filled skutterudite EuFe4Sb12: theory against experiment

Mean speed of sound
- calculated, r²SCAN: 2.96 km/s
- lab: 2.79 km/s (filled skutterudite, powder, 57Fe nuclear inelastic scattering)

Lattice constant a
- calculated, PBE+U: 9.209 Å
- lab: 9.17 Å (polycrystal, powder X-ray diffraction)

Net moment
- calculated, r²SCAN: 0 μB/atom
- calculated, PBE+U: 0.296 μB/atom
- lab: 0.251 μB (saturation moment per atom, filled skutterudite, 2 K, at 6 T)
- lab: 0.3 μB (saturation moment per atom, filled skutterudite)